We ran GGA-PBEsol on gamma-MoC (P-6m2) and found that its volume is 10.2 Å³/atom.

When bct tin (I4/mmm) is calculated with LDA+SOC, the mean density of states in a window of roughly ±0.2 eV centred on EF is 0.532 states/eV per atom and the average vF is 14.89 10⁵ m/s.

When ordered AlP0.5Sb0.5 (P-4m2) (uniaxial strain ε = -0.75% along [001]) is calculated with WC, the calculated E_gap is 0.54 eV.

When unstrained Na2Se (Fm-3m) is measured, the volume is 26.31 Å³/atom (diffraction). We ran PET-OMat-S (machine-learned potential) on antifluorite sodium selenide (-1% isotropic strain within the (110) plane) and found that its volume is 26.5 Å³/atom.

We ran PET-OMAD-S (machine-learned potential) on Hf3Be (P63/mmc) and found that its formation energy is 0.11 eV per atom.

When ordered In0.5Al0.5Sb (P-4m2) (-2.25% isotropic strain within the (001) plane) is calculated with GGA-PBEsol, the volume is 31.1 Å³/atom.

We ran r2SCAN meta-GGA on Cu2Sc (I4/mmm) and found that its resistivity ρ at 300 K is 12.7 μΩ·cm.

In the lab, unstrained Al4C3 (hexagonal, R-3m) shows a refractive index of 2.7 (at 589 nm). When rhombohedral aluminum carbide (+1% equibiaxial strain in (0001), other strain components zero) is calculated with GGA-PBEsol, the lowest q = 0 optical phonon frequency ν_opt (minus sign if imaginary) is 168.5 cm-1, the average high-frequency dielectric constant is 8.203 and the static refractive index n(0) averaged over directions is 2.864.